InCuO2 (No. 160) by PBE -> lattice parameter a 3.481 Å, lattice parameter c 16.34 Å, density 6.111 g/cm^3, mean nearest-neighbour distance 2.076 Å, closest atom–atom distance 2.029 Å
GeSiN2O, (100) film, about 10 Å thick (on the ordered crystal's own axes) by PBEsol -> lattice parameter a 5.001 Å, cell parameter along the b axis 5.406 Å, mean nearest-neighbour distance 1.684 Å, thickness between the outermost atoms 8.062 Å
W2S3Se (P-6m2), Cl substituting for Se, 16.7% Cl by PBE+D3(BJ) -> lattice parameter a 3.173 Å, lattice parameter c 24.60 Å, doped-site bond distance d_avg, averaged over the 3 nearest neighbours 2.501 Å, ΔV/V (per-atom volumes) -0.702 %
InN (F-43m), O substituting for N, 1 in 16 by r²SCAN -> lattice parameter a 5.015 Å, doped-site bond distance d_avg, averaged over the 4 nearest neighbours 2.237 Å, ΔV/V (per-atom volumes) 0.608 %
Zn13Sr (No. 226), Mg on the Zn site (12-fold site), substituted fraction x = 1/26 by PBEsol -> lattice parameter a 12.10 Å, doped-site bond distance d_avg, averaged over the 12 nearest neighbours 2.673 Å, ΔV/V (per-atom volumes) 1.609 %
luzonite-type Ga0.75In0.25P, Zn on the Ga site, substituted fraction x = 1/12 by PBEsol -> lattice parameter a 5.540 Å, doped-site bond distance d_avg, averaged over the 4 nearest neighbours 2.352 Å, ΔV/V (per-atom volumes) -0.412 %
TaHfN2 (No. 187) by PBE -> lattice parameter a 3.043 Å, lattice parameter c 5.572 Å, density 14.40 g/cm^3, mean nearest-neighbour distance 2.228 Å, closest atom–atom distance 2.214 Å
β-ZrSi (No. 63) by PBE -> lattice parameter a 3.777 Å, cell parameter along the b axis 9.963 Å, lattice parameter c 3.767 Å, density 5.591 g/cm^3, mean nearest-neighbour distance 2.600 Å, closest atom–atom distance 2.451 Å; vs measured: a = 3.752, b = 9.9, c = 3.749 Å (powder, Debye-Scherrer X-ray diffraction, on the paper's own axes); ZrSi (FeB type, Pnma): density = 5.65 g/cm³ (x-ray)
Nb2PbBaO6 (No. 123) by PBEsol -> lattice parameter a 4.058 Å, lattice parameter c 8.124 Å
tetragonal GeO2, with -1.6% equibiaxial strain applied parallel to (001) by PBEsol -> lattice parameter a 4.359 Å, lattice parameter c 2.915 Å; vs measured: unstrained GeO2 (tetragonal, P42/mnm): a = 4.4, c = 2.9 Å
CoFe3 (No. 65) by PBE -> lattice parameter a 2.837 Å, cell parameter along the b axis 4.029 Å, lattice parameter c 8.048 Å, density 8.175 g/cm^3, mean nearest-neighbour distance 2.453 Å, closest atom–atom distance 2.449 Å
Mo4S3Se3Te2 (No. 156) by r²SCAN+D3(BJ) -> lattice parameter a 3.304 Å, lattice parameter c 26.12 Å
GeSc2Te4 (I-4m2), Sn substituting for Sc (site 2 of 2), 1 in 10 by PBE -> lattice parameter a 5.942 Å, lattice parameter c 11.83 Å, doped-site bond distance d_avg, averaged over the 6 nearest neighbours 3.106 Å, ΔV/V (per-atom volumes) 1.387 %
PbCsF3 (No. 38) by PBE -> lattice parameter a 4.933 Å, cell parameter along the b axis 9.701 Å, lattice parameter c 9.702 Å, density 5.681 g/cm^3, mean nearest-neighbour distance 2.604 Å, average distance from F to its 2 nearest neighbors 2.466 Å; vs measured: PbCsF3 (Pm-3m): density = 6 g/cm³
LiCl (Immm), S substituting for Cl, under +1.6% of biaxial strain in the (110) plane, 1 in 16 by PBEsol -> lattice parameter a 3.592 Å, cell parameter along the b axis 3.636 Å, lattice parameter c 5.142 Å, doped-site bond distance d_avg, averaged over the 6 nearest neighbours 2.578 Å, ΔV/V (per-atom volumes) 1.168 %
ordered Ta0.8Nb0.2C (No. 12) by PBEsol -> lattice parameter a 10.43 Å, cell parameter along the b axis 3.140 Å, lattice parameter c 7.699 Å
Ti2NCl (P-6m2) by PBE -> lattice parameter a 2.996 Å, lattice parameter c 6.449 Å, density 4.809 g/cm^3, mean nearest-neighbour distance 2.272 Å, closest atom–atom distance 2.169 Å
TaWS2Se2 (P3m1) by PBE+D3(BJ) -> lattice parameter a 3.289 Å, lattice parameter c 12.38 Å
ordered GaTe0.5Se0.5 (No. 156) by PBE+D3(BJ) -> lattice parameter a 3.939 Å, lattice parameter c 16.17 Å, density 5.291 g/cm^3, mean nearest-neighbour distance 2.517 Å, mean interlayer d-spacing 8.084 Å
ZrAs (Fm-3m) by LDA -> lattice parameter a 5.370 Å; vs measured: a = 5.434 Å (B1)
Al6GaN7 (No. 160), Si on the Al site (site 4 of 6), 16.7% Si-doped by r²SCAN -> lattice parameter a 3.101 Å, lattice parameter c 52.59 Å, doped-site bond distance d_avg, averaged over the 4 nearest neighbours 1.835 Å, ΔV/V (per-atom volumes) -1.205 %
ordered WSe1.5Te0.5 (No. 156), P on the Te site, 25% P-doped by PBE+D3(BJ) -> lattice parameter a 3.317 Å, lattice parameter c 12.90 Å, doped-site bond distance d_avg, averaged over the 3 nearest neighbours 2.423 Å, ΔV/V (per-atom volumes) -1.834 %
HfSTe (No. 187), Cl on the S site, substituted fraction x = 1/8 by PBE+D3(BJ) -> lattice parameter a 3.616 Å, lattice parameter c 13.08 Å, doped-site bond distance d_avg, averaged over the 3 nearest neighbours 2.752 Å, ΔV/V (per-atom volumes) 0.884 %
cubic Ti2C by PBEsol -> lattice parameter a 8.550 Å; vs measured: a = 8.6 Å (ordered carbon vacancies, 33 at.% C)